compound, space group, case, method, remark, ionization potential [eV], experimental value
Sr2GeSe2S2, Ama2, "(010) surface, ending in S over 2 Se, Ge, Sr, S and 2 Sr, from the bulk band edges", r²SCAN+rVV10, -, 8.1, -
Ba4Si2Te5Se3 (100) surface, P1, "terminated by Te (out of TeSe), with Ba2SiTe2 beneath, from the bulk band edges", r²SCAN+rVV10, -, 5.5, -
VIrGe (100) surface, F-43m, "Ir-terminated, with VGe beneath, from the bulk band edges", HSE, -, 5.3, -
CaSeO3 (calcium selenite), P2_1/c, "(100) facet, O-terminated, with Se beneath, from the bulk band edges", HSE, -, 6.8, -
UOF4, R3m, "(11-20) surface, ending in F over UOF2, from the bulk band edges", HSE, -, 11.6, -
Ba3Er2Cu2PtO10 (001) surface, C2/m, "terminated by a half layer of O, with BaO beneath, from the bulk band edges", HSE, 4f levels left out, 6.1, -
BaGdAuSe3, Cmcm, "(011) surface, ending in Au over Se, from the bulk band edges", r²SCAN+rVV10, -, 5.4, -
Mg5Te4Se (10-10) surface, P3m1, "Mg5Te5-terminated, with Mg5Te3Se2 beneath, from the bulk band edges", r²SCAN+rVV10, -, 6.2, -
Ba2Bi2O2S3 (010) surface, C2/m, "Ba2Bi2O2S3-terminated, with Ba2Bi2O2S3 beneath, from the bulk band edges", r²SCAN+rVV10, -, 4.4, -
CoRuF6 (0001) surface, R-3, "terminated by a half layer of Co, with 3 F beneath, from the bulk band edges", r²SCAN+U, -, 7.7, -
BaAg2SnTeSe3 (-111) surface, P1, "Se-terminated, with Se and AgSn beneath, from the bulk band edges", HSE, -, 4.9, -
wurtzite zinc oxide (10-10) surface, P6_3mc, "ZnO-terminated, with ZnO beneath, from the bulk band edges", HSE, -, 7.0, ionisation energy 8 eV ((10-10) face)
Sr2FeRuO6 (20-1) surface, C2/m, "terminated by a half layer of Fe, with SrO2 beneath, from the bulk band edges", HSE, -, 4.9, -
mikasaite (iron(III) sulfate), -, "(0001) facet, Fe-terminated, with 3 O beneath, from the bulk band edges", r²SCAN+U, -, 8.3, -
MnSn(BO3)2 (0001) surface, R-3, "terminated by a half layer of Mn, with BO3 beneath, from the bulk band edges", r²SCAN+U, -, 5.0, -
Ag2VO2(AsO4), P-1, "(001) facet, terminated by a half layer of O, with Ag beneath, from the bulk band edges", r²SCAN, -, 6.8, -
SbSiSe3 (0001) surface, R-3, "terminated by 3 Se, with Si beneath, from the bulk band edges", HSE, -, 5.2, -
BeSiSb2, I-42d, "(110) surface, ending in Sb over BeSi, from the bulk band edges", HSE, -, 5.0, -
MgNb3O8 (40-1) surface, Cm, "terminated by 0.5 O (out of 2 O), with O beneath, from the bulk band edges", HSE, -, 4.5, -
BaPuO3, Pnma, "(010) surface, ending in BaO over O, from the bulk band edges", r²SCAN, -, 2.1, -
K4HgAs2 (0001) surface, R-3m, "K-terminated, with As beneath, from the bulk band edges", r²SCAN+rVV10, -, 2.5, -
In2Ti2O7 (111) surface, C2/m, "O-terminated, with O and In beneath, from the bulk band edges", HSE, -, 7.9, -
thortveitite-type manganese(II) pyrophosphate (110) surface, -, "terminated by 2 O, with Mn beneath, from the bulk band edges", HSE, -, 7.0, -
Cu2ZnSnSeS3, P1, "(11-1) surface, ending in SnS2 over Cu, from the bulk band edges", r²SCAN, -, 5.3, -